With MACE-MPA-0 (machine-learned potential), we obtain for Ga2SiS [I-42d] a formation energy per atom of -0.25 eV atom⁻¹.
With r²SCAN, we obtain for C15 NdPt2 a density of states N(E) averaged over approximately EF ± 0.4 eV of 1.577 states/eV per atom, a spin polarization around the Fermi energy of 67.00 % and a largest local magnetic moment (spin contribution) of 3.109 μ_B.
Calculations on the (11-20) surface plane of trigonal Cd1 Se3 Te1 Zn3 [P3m1] (10.3 Å film) with HSE06 yield a mean nearest-neighbor separation of 2.488 Å, a slab thickness between the outermost nuclei of 9.645 Å and a shortest interatomic contact of 2.376 Å.
With HSE06, we obtain for Sb on the Ga site in NaCl-type GaN (1 in 27) (remark: doubtful: it includes the strain energy of another functional's geometry) an energy of substitution of 3.82 eV.
With r²SCAN, we obtain for a thin film exposing the (110) face of Ag5 La4 Sr1 (about 8 Å thick) a WF of 2.87 eV.
With HSE06, we obtain for Ge on the Ga site in rhombohedral Ca3 Ga1 Ir2 [R-3c] (1 in 4) a density of states N(E) averaged over approximately EF ± 0.4 eV of 0.440 states/eV per atom.
With PET-OMat-S (machine-learned potential), we obtain for rhombohedral Ac1 Cs1 Te2 [R-3m] a frequency of the lowest Γ-point optical mode (negative values denote imaginary frequencies) of 43.44 cm^-1.
With r2SCAN+rVV10, we obtain for orthorhombic O3 V1 Y1 [Pnma] a largest local magnetic moment (spin contribution) of 1.614 μ_B. Experiment gives it an ordered moment of 1.72 μB (low-temperature perovskite phase (below 75 K), single crystal, for V, neutron diffraction magnetic refinement).
With PBEsol, we obtain for the neutral Nb vacancy (site 2 of 2) in rhombohedral Co9 Nb2 W1 [R3m] (36-atom cell, from the pure elements) a formation enthalpy of 4.90 eV.
Calculations on Pb on the Ga site in tetragonal Ga2 In1 Zr2 [P4/mbm] (1 in 12) with r²SCAN yield an a-axis length of 7.015 Å, a lattice parameter c of 4.019 Å, an average distance from the dopant atom to the nearest neighboring atom of 2.596 Å and a change in average atomic volume of 2.221 %.
Calculations on a neutral Si-on-Sn antisite in tetragonal Si4 Sn1 [I-4m2] (30-atom cell) with HSE06 yield a calculated maximum bandgap in the neighbourhood of the Fermi energy of 0.744 eV and a calculated HOMO-LUMO energy gap ΔEHL of 0.744 eV.
With LDA, we obtain for hexagonal B2 Nb1 [P6_3/mmc] a density of states N(E) averaged over approximately EF ± 0.4 eV of 0.127 states/eV per atom.